At the SevenNet-0+D3(BJ) (machine-learned potential) level, a nanosheet of WS2 (remark: without LO-TO splitting) shows a highest zone-center phonon of 413 cm⁻¹.
At the GGA-PBE level, HfMo5CN5 [P3m1] (-2.25% biaxial strain in the (0001) plane, other dimensions held) shows a mean distance to the nearest neighbour of 2.161 Å, a shortest distance from Mo to its first shell of neighbours of 2.149 Å and a longest distance from Mo to its first shell of neighbours of 2.188 Å.
Experimentally, K3InCl6 (P21/c) at ambient pressure has a volume of 27.65 Å³/atom (295 K, diffraction). According to GGA-PBEsol, K3InCl6 [Fm-3m] (at 3 GPa) has a volume of 28.0 Å³ per atom.
According to PBE+U, SrBi2Mn2O8 [R-3] has a lattice constant a of 5.080 Å and a lattice constant c of 31.02 Å.